[DFT-LDA] NbFeSb half-Heusler: computed direct band gap = 1.148 eV
[DFT-LDA] Fe3Ni (Fm-3m): N(E) within ~0.2 eV of EF = 1.234 states/eV per atom, average band velocity magnitude at EF = 1.983 10⁵ m/s, spin polarization near EF = -61.91 %, largest on-site spin moment = 2.608 μ_B
[PBE+U] CoNi3O6 (Pm): net magnetization = 0.50 μB/atom
[AM05] face-centered cubic Ir: bulk modulus = 392 GPa [measured: bulk modulus 355 GPa]
[MACE-MPA-0 (machine-learned potential)] InGa2AlS6 (R3): elastic constant C44 = 16.35 GPa, Poisson's ratio (Voigt–Reuss–Hill average) = 0.375, speed of sound (longitudinal, polycrystalline) = 5.260 km s⁻¹, aggregate shear-wave velocity VS = 2.350 km s⁻¹, ΘD (elastic) = 293.8 K
[PET-OMAD-S (machine-learned potential)] Lu2ScZn9 (P-3m1): bulk modulus = 77 GPa
[GGA-PBE] LaTe (Fm-3m), on the lattice of InTe: average distance from each atom to its closest neighbor = 3.132 Å, ⟨dNN⟩ (La site, 6-fold coordination) = 3.132 Å
[vdW-DF-cx] MgSnO3 (R3m): hole conductivity effective mass (directional harmonic mean) = 1.481 m_e
[GGA-PBE] Na4Br3Cl (Pm-3m), on the lattice of Ag4Br3Cl: hole conductivity effective mass (directional harmonic mean) = 1.014 m_e
[GGA-PBEsol] cubic Laves phase MgCu2: N(E) within ~0.2 eV of EF = 0.411 states/eV per atom
[GGA-PBEsol] CuScO2 (P4/mmm) (remark: doubtful): ⟨dNN⟩ (Sc site, 4-fold coordination) = 2.370 Å
[GGA-PBEsol] ScAlGa2N4 (Pm), +3.6% shear strain between [001] and [100]: average distance from each atom to its closest neighbor = 1.930 Å, shortest Sc nearest-neighbour distance = 2.019 Å, largest Sc–ligand distance in the first coordination shell = 2.117 Å
[GGA-PBEsol] GaFeO3 (R-3), -4.5% uniaxial strain along [1-100]: net magnetization = 0.00 μB/atom [measured: unstrained GaFeO3 (orthorhombic Pc2_1n, Pna21): saturation moment per atom 0.09 μB (ceramic, 5 K, vibrating sample magnetometry)]
[PBE+D3(BJ)] BaCl2 (P-3m1): mass density = 3.287 g/cm3, average distance from each atom to its closest neighbor = 3.070 Å, cell parameter a = 4.756 Å, unit-cell edge length c = 5.369 Å, minimum Ba–neighbor distance d_min = 3.070 Å [measured: BaCl2 (Pnma): density 3.9 g/cm³ (298 K)]
[rev-vdW-DF2] Ge2SbAlTe5 (P3m1), +2% biaxial strain in the (0001) plane, other dimensions held: average distance from each atom to its closest neighbor = 2.942 Å, shortest Te nearest-neighbour distance = 2.814 Å, largest Te–ligand distance in the first coordination shell = 3.250 Å
[PET-MAD-S 1.6 (machine-learned potential)] CaCl2 (Fm-3m): minimum optical phonon frequency ω_min at the Γ point (imaginary modes negative) = 156.8 cm⁻¹
[GGA-PBEsol] Hg2MgS2Se (I-4m2): minimum optical phonon frequency ω_min at the Γ point (imaginary modes negative) = 19.00 cm⁻¹
[r2SCAN+rVV10] MgCdSe2 (I-42d): computed VBM–CBM gap = 2.11 eV
[DFT-LDA] FeNi2 (Cmcm): net magnetization = 1.32 μB/atom [measured: FeNi2 (alloy, Fm-3m): saturation moment per atom 1.444 μB (2 K, SQUID)]
[r²SCAN] Fe (Fm-3m) (remark: doubtful): N(E) within ~0.2 eV of EF = 1.596 states/eV per atom, average band velocity magnitude at EF = 3.790 10⁵ m/s
[Stillinger-Weber (force field)] Cd2SeTe (P3m1), -0.5% biaxial strain in the (11-20) plane: elastic strain energy = 0.427 meV per atom, mean in-plane stress (negative in compression) = -0.441 GPa
[PET-OMat-S (machine-learned potential)] Co5Al2Cu (P3m1): G_VRH = 78.59 GPa, Young's modulus E in the Hill approximation = 201.5 GPa, elastic constant C11 = 247.6 GPa, elastic constant C12 = 107.1 GPa, elastic constant C13 = 92.74 GPa, elastic constant C33 = 311.7 GPa
[r2SCAN+rVV10] Bi3SbTe6 (R-3m) (remark: doubtful: it includes the strain energy of another functional's geometry): formation enthalpy = -0.23 eV atom⁻¹
[PBE+D3(BJ)] W2V2S3Se5 (Pm): V/N = 18.5 Å3/atom
[GFN1-xTB (tight binding)] BN (Fmm2), -1% uniaxial strain along [010] (remark: without LO-TO splitting): highest optical phonon frequency at Γ = 1255 cm⁻¹ [measured: unstrained BN (hexagonal, AA' stacking, P63/mmc): highest zone-centre phonon 1366 cm⁻¹ (Raman spectroscopy)]
[GGA-PBEsol] WTaTe4 (P-6m2), +1.5% biaxial strain in the (0001) plane: N(E) within ~0.2 eV of EF = 0.510 states/eV per atom
[SevenNet-0 (machine-learned potential)] Co2GeSi (P2_1), -0.5% biaxial strain in the (001) plane: V/N = 11.6 Å3/atom
[PET-OMat-S (machine-learned potential)] Si3Ge5 (Pmm2), +1.5% biaxial strain in the (100) plane: V/N = 22.9 Å3/atom
[WC] Fe2P (P4/nmm): N(E) within ~0.2 eV of EF = 1.003 states/eV per atom, spin polarization near EF = -52.86 %, largest on-site spin moment = 1.666 μ_B [measured: Fe2P (P-62m): ordered moment 0.92 μB (single crystal, for Fe, 77 K, polarized neutron diffraction at liquid-nitrogen temperature)]
[SevenNet-0 (machine-learned potential)] InGaO3 II, +1.5% uniaxial strain along [0001]: V/N = 12.0 Å3/atom [measured: unstrained InGaO3 (P63/mmc): volume 11.42 Å³/atom (diffraction)]
[PW91+U] ZnCdNi4O8 (F-43m), no spin (remark: doubtful): N(E) within ~0.4 eV of EF = 0.754 states/eV per atom
[GGA-PBEsol] Ga2TeS (Fmmm), at 4 GPa: cell parameter a = 6.304 Å, lattice parameter b = 10.31 Å, unit-cell edge length c = 10.51 Å, mass density = 5.820 g/cm3, average distance from each atom to its closest neighbor = 2.577 Å, first-shell ⟨d⟩ at the Ga site = 3.104 Å